DFT results

Within HSE06+D3, Xe (P63/mmc, No. 194) is found to have a calculated Eg of 7.4 eV. Experimentally, Xe (Fm-3m) has a band gap of 9.28 eV (experimental value quoted from Haensel et al.). Within HSE06 hybrid DFT, magnesium cadmium zinc oxide (MgCdZn4O6) (P3, No. 143) (+1.5% isotropic strain within the (0001) plane) is found to have a calculated Eg of 2.6 eV. Within HSE12, the Zr-Au-In compound Zr2AuIn3 (R-3m, No. 166) (in the Zr2AuAl3 lattice) is found to have a calculated Eg of 0.0 eV. Au2 Pt4 S3 Se3 (P3m1, No. 156) was studied in TASK, where its calculated Eg equals 0.0 eV. Hg2 S6 Se1 Te1 Zn6 (Imm2, No. 44) (+0.8% isotropic strain within the (001) plane) was studied in HSE06 hybrid DFT, where its calculated Eg equals 1.6 eV. Within MS-B86bl, Ag2 In1 Sb1 Se4 (I-4m2, No. 119) is found to have a calculated Eg of 0.0 eV. Within HSE06 hybrid DFT, IrIn2BiO8 (Cmmm) (+1.6% biaxial strain in the (001) plane, other dimensions held) is found to have a calculated Eg of 1.4 eV. Within GGA-PBEsol, zirconium niobium magnesium carbide (Zr3NbMg2C2) (P3m1, No. 156) is found to have a calculated Eg of 0.0 eV. CsRbHgTe (P4222) was studied in DD-r2SCANH, where its calculated Eg equals 3.0 eV. Within HISS, the Ni-Fe compound NiFe (Pm-3m, No. 221) is found to have a calculated Eg of 0.0 eV. Ge2STe (R3m) (+1.5% biaxial strain in the (0001) plane) was studied in HSE06@PBE, where its calculated Eg equals 0.4 eV. Within ωB97X, rubidium silver hafnium telluride (Rb2Ag2HfTe4) (C2/m, No. 12) is found to have a calculated Eg of 4.9 eV. the Zr-W-Ag compound Zr2WAg (P4/mmm, No. 123) was studied in DFT-LDA, where its calculated Eg equals 0.0 eV. Within GGA-PBEsol, HfZr3Mo2Si4 (Cm) is found to have a calculated Eg of 0.0 eV. InAl4PSb4 (I-4) was studied in mBJ, where its calculated Eg equals 1.7 eV. palmierite-type Sr3V2O8 was studied in B1WC, where its calculated Eg equals 5.2 eV. In the lab, it shows a band gap of 3.45 eV (powder, 295 K, UV-visible diffuse reflectance). ordered Zr0.5Ti0.5O2 (P-421m, No. 113) (+1% uniaxial deformation along [001]) was studied in GW (G0W0@r2SCAN), where its calculated Eg equals 3.8 eV. Measurements on unstrained Zr0.5Ti0.5O2 (alloy, Pbcn) find a band gap of 3.65 eV (diffuse reflectance at room temperature). Within HSE06 hybrid DFT, Ag2 Ge1 Mg1 S4 (I-42m, No. 121) is found to have a calculated Eg of 2.1 eV. Within HSE06 hybrid DFT, Pd2AlSn (P21/c) (-0.8% uniaxial strain along [001]) is found to have a calculated Eg of 0.0 eV. Zn3HgS3Se (Amm2) was studied in HSE06 hybrid DFT, where its calculated Eg equals 2.0 eV. Within vdW-DF3-opt1, the In-Ag-Al compound In4AgAl3 (P4/mmm, No. 123) is found to have a calculated Eg of 0.0 eV. Within HSE06 hybrid DFT, tantalum ruthenium germanide (Ta5RuGe2) (P-4m2, No. 115) is found to have a calculated Eg of 0.0 eV. Within DFT-LDA, C4 Cl4 S3 (P-1, No. 2) is found to have a calculated Eg of 1.7 eV. Within PBEsol+DMFT, Na3CrH6 (C2/m) (-1% biaxial strain in the (001) plane) is found to have a calculated Eg of 3.1 eV.